triclinic TaBiO4 [P-1, No. 2], substitutional Ni on the Bi site (Ni(Bi)) (site 2 of 2), 25% Ni doping; r2SCAN; net spin moment of the cell: 1 μB; largest spin moment on one atom: 0.793 μB
Na3AsS4 [Pmn21]; r2SCAN; onset of strong absorption (10 per μm): 3.347 eV; reflectance at 589 nm: 12.10 %; refractive index at 589 nm: 2.067; extinction coefficient at 589 nm: 0.000; extinction coefficient at 193 nm: 0.801
rhombohedral PdCo5Fe [R3m, No. 160]; PBEsol; lowest optical phonon at the zone centre (negative if imaginary): 52.26 cm⁻¹
NbPd9Ag2 [P4/mmm], neutral Pd-on-Ag antisite, 24-atom cell; TM; density of states within about 0.4 eV of the Fermi level: 0.896 states/eV per atom
rhombohedral Co3ZrB2 [R-3m, No. 166], substitutional Hf on the Zr site (Hf(Zr)) (site 1 of 2), 1 out of 6; PBEsol; substitution energy: -0.10 eV
ScVO3 [R-3], (11-20) surface, 7.7 Å film; PBEsol; calculated band gap: 0.00 eV
2H-WTe2 [P63/mmc], Sn substituting for Te, 1 in 16; LDA (remark: doubtful: it includes the strain energy of another functional's geometry); substitution energy: 2.10 eV
Hf3RuPd2 [P4/mmm], (110) surface, 9.0 Å film; r2SCAN; work function: 4.04 eV
CdHgZn6Te7Se [Cm]; HSEsol (remark: doubtful: it includes the strain energy of another functional's geometry); energy of mixing from CdHgZn6Te8 and CdHgZn6Se8 in the Cm structure: 9.568 meV/atom
rhombohedral Al5GaSb6 [R3, No. 146]; MS1; calculated widest gap near the Fermi level: 1.124 eV; calculated gap between filled and empty levels: 1.124 eV
trigonal ScTeI [P3m1, No. 156], two-dimensional (2D) nanosheet, 1 monolayer; r2SCAN-L (remark: doubtful); ionization potential: 5.22 eV
trigonal MnLiKCl6 [P312, No. 149]; r2SCAN+rVV10; net moment: 0.33 μB per atom
monoclinic Pt7SrBa2B2 [C2/m, No. 12], neutral B monovacancy (V(B)), 36-atom cell, chemical potentials of the pure elements; r2SCAN+rVV10 (remark: doubtful: it includes the strain energy of another functional's geometry); defect formation energy: 1.36 eV
A15 Nb3Si, substitutional Sn on the Nb site (Sn(Nb)), 1 out of 24; PBEsol; density of states within about 0.4 eV of the Fermi level: 0.836 states/eV per atom
monoclinic HgSn2Pb3Te6 [Pm, No. 6], substitutional Sb on the Te site (Sb(Te)) (next to 5 Pb and 1 Sn), 1 out of 12; LDA (remark: doubtful: it includes the strain energy of another functional's geometry); substitution energy: 0.81 eV
MnNi3Se6 [R-3]; MACE-MPA-0 (machine-learned potential); bulk modulus: 54 GPa
hexagonal Mo2VTiN4 [P-6m2, No. 187], (11-20) facet, thickness t = 5.6 Å; r2SCAN; surface energy: 2.67 J/m²
cubic Al2La6NO [Fm-3m, No. 225]; r2SCAN; lattice constant a: 10.13 Å
VSe2 [Cmce], sheet, 2 layers; HSE06+D3(BJ); largest spin moment on one atom: 1.353 μB
Ti6Ta2Mo [P-3]; EAM (force field) (remark: doubtful); lowest optical phonon at the zone centre (negative if imaginary): 46.63 cm⁻¹
orthorhombic Al2GaIn5As8 [Amm2, No. 38]; PET-OMat-S (machine-learned potential); volume: 27.2 Å³ per atom
hexagonal Sn2Pt4LaCa [P-6m2, No. 187], substitutional In on the Sn site (In(Sn)), 1 out of 8; v2-sregTM; density of states within about 0.4 eV of the Fermi level: 0.495 states/eV per atom
TiTa2W2Mo4 [C2/m], (100) surface, 6.4 Å film; HSE06; density of states within about 0.2 eV of the Fermi level: 0.559 states/eV per atom
monoclinic Hg2CdZnS3Se [Pm, No. 6]; SevenNet-l3i5 (machine-learned potential); transverse speed of sound in a polycrystal: 1.621 km/s; elastic Debye temperature: 183.7 K
W2Mo2STe7 [Cm]; rev-vdW-DF2; volume: 24.8 Å³ per atom
tetragonal Ga4ZnCu3Ca2 [P-4m2, No. 115], substitutional Sn on the Ga site (Sn(Ga)) (site 3 of 3), 1 out of 16; SevenNet-l3i5 (machine-learned potential); substitution energy: 0.05 eV
scheelite-type MoCaO4 [I4_1/a, No. 88], substitutional Cr on the Ca site (Cr(Ca)), 1 out of 4; evGW0@r2SCAN; calculated widest gap near the Fermi level: 2.979 eV; calculated gap between filled and empty levels: 2.979 eV [experiment: undoped MoCaO4 (I41/a): band gap = 3.87 eV (powder, optical band gap)]
Sn3Te [P4/mmm], Sb substituting for Sn (next to 4 Sn and 2 Te), 1 in 24; PBEsol; substitution energy: 0.14 eV
monoclinic PdCoY4 [C2/c, No. 15]; PBEsol; calculated band gap: 0.00 eV
rutile GeO2, (100) facet, thickness t = 6.6 Å; LDA; calculated band gap: 2.38 eV [experiment: bulk GeO2 (rutile, P42/mnm): band gap = 4.68 eV]
B2 GaCo, substitutional Pb on the Ga site (Pb(Ga)), 1 out of 16; r2SCAN; density of states within about 0.4 eV of the Fermi level: 0.480 states/eV per atom; spin polarisation near the Fermi level: 14.31 %; net spin moment of the cell: 7.707 μB; largest spin moment on one atom: 0.869 μB
tetragonal InCu2O4 [I4_1/a, No. 88], neutral Cu monovacancy (V(Cu)), supercell size: 28 atoms; r2SCAN; mean outward shift of the defect site's first shell of neighbours: 0.209 Å; largest shift of a host atom: 0.231 Å